* orthorhombic Cu2NaP in Cmcm, no. 63: PBEsol formation energy -0.2 eV/atom
* SrBiO2Cl in Cmcm: r²SCAN+U density 6.03 g/cm³, energy above competing phases -53 meV/atom
* tetragonal Cl2Tl in I4_1/a, no. 88: r2SCAN density 4.78 g/cm³, energy above competing phases -9 meV/atom, cohesive energy 2.57 eV/atom [lab value: density = 4.64 g/cm³ (scheelite type)]
* CuNi4O5 in I4/m: r²SCAN+U density 6.81 g/cm³
* orthorhombic LiBr·H2O in Cmcm, no. 63: r²SCAN+rVV10 formation energy -1.4 eV/atom [lab value: formation enthalpy = -662.4 kJ/mol for LiH2BrO (powder, 298.15 K, National Bureau of Standards evaluation of thermochemical measurements)]
* Sc2CrO5 in Imm2: r²SCAN+U density 3.74 g/cm³, energy above competing phases 103 meV/atom
* dittmarite-type KNiPO4·H2O: r2SCAN volume 11 Å³/atom
* CsNa3Th2F12 in P-1: r2SCAN shear modulus 12.7 GPa, Young's modulus 33 GPa
* TlAuO2 in Cmcm: r2SCAN formation energy -0.4 eV/atom
* tetragonal AlBiCaO4 in I4mm, no. 107: r2SCAN formation energy -2.5 eV/atom
* trigonal FeHMgO3 in P-3m1, no. 164: HSE06 band gap by HSE06 3.28 eV
* monoclinic B2O7Te2 in C2, no. 5: r2SCAN volume 12 Å³/atom
* hexagonal FLiO3S in P6_3, no. 173: r2SCAN magnetic moment 0.0 μB/atom
* tetragonal Ag2CdS2 in I-42d, no. 122: r²SCAN+rVV10 formation energy -0.3 eV/atom
* tetragonal GdNaO8W2 in I-4, no. 82: r²SCAN+U (remark: the magnetic order is undecided) magnetic moment 0.6 μB/atom
* orthorhombic Co5Fe4Ge3 in Imm2, no. 44: r2SCAN volume 11 Å³/atom